Calculated properties

cesium tetrathioantimonate [Pnma] by DFT (r2SCAN) => volume 37 Å³/atom; vs experimental value: volume 36.21 Å³/atom (298 K, diffraction)
Mn(H2PO3)(H2PO2) [Cc] by r2SCAN+U+rVV10 => exfoliation energy 14.6 meV/Å²
LiVIr2 [Fm-3m], (110) surface by r2SCAN+rVV10 => surface energy 3.1 J/m2
Co4SiSb2 [P63/mmc], (11-20) surface by DFT (r2SCAN) => surface energy 1.4 J/m2
BaAg2GeS4 [I-42m] by r2SCANh => energy of formation -1.0 eV/atom
AuPO3 [C2/c] by r2SCAN+rVV10 => shear modulus 13 GPa, Young's modulus 34 GPa
CaHo2MgSe4 [I4/mmm] by DFT (r2SCAN) => volume 23 Å³/atom
Ti2BO [Pmmm], (001) surface by DFT (r2SCAN) => surface energy 1.0 J/m2
HfTiNbSnB5 [Cmcm] by DFT (r2SCAN) => net moment 0.0 μB/atom
MnNi2Ag3 [Fd-3m] by DFT (r2SCAN) => net moment 0.7 μB/atom
RbZnP [P63/mmc] by r2SCAN+rVV10 => bulk modulus 42 GPa
Rb5AgP2 [R-3m], v_Ag× defect by DFT (r2SCAN) => change of the net moment by a vacancy 1 μB
NaBa2BiSe [P63/mmc] by DD-r2SCANH with spin-orbit coupling => excess of the least direct gap over the band gap by DD-r2SCANH 0.56 eV
CuSc2InS4 [Pmma] by r2SCAN+rVV10 => theoretical least direct gap 0.99 eV
SiBrCl [Cmcm] by r2SCAN+rVV10 => net moment 0.0 μB/atom
zinc-blende aluminum antimonide by a search for surface states (r2SCAN+rVV10) => theoretical part of the gap that surface states fill 0.55 eV, theoretical reach of filled surface states into the gap 0.00 eV, theoretical reach of empty surface states into the gap 0.55 eV